Simulation summary

With SevenNet-l3i5 (machine-learned potential), we obtain for Mg2GeSiO6 [#146] a wavenumber of the lowest-lying optical phonon at the Brillouin zone centre (negative if imaginary) of 235.9 cm-1.
Calculations on β-LiPb [#221] with DFT (PBEsol) yield an atomic volume of 21.5 A^3/atom. Measurements on it find a volume of 21.84 Å³/atom (diffraction).
Calculations on InGaNAs [P3m1] with MACE-MPA-0 (machine-learned potential) yield a ΔEf of -0.01 eV atom⁻¹.
Calculations on CrTiNbN3 [P3m1] (+2% biaxial strain in the (11-20) plane, other dimensions held) with DFT (PBEsol) yield a DOS near EF (about ±0.2 eV) of 0.402 states/eV per atom, a spin polarization near the Fermi level of -8.85 %, a max. atomic spin moment ms of 2.360 μB, a ΔE vs. the undeformed cell of 14.80 meV atom⁻¹ and an average of the two in-plane principal stresses (tension taken as positive) of 12.36 GPa.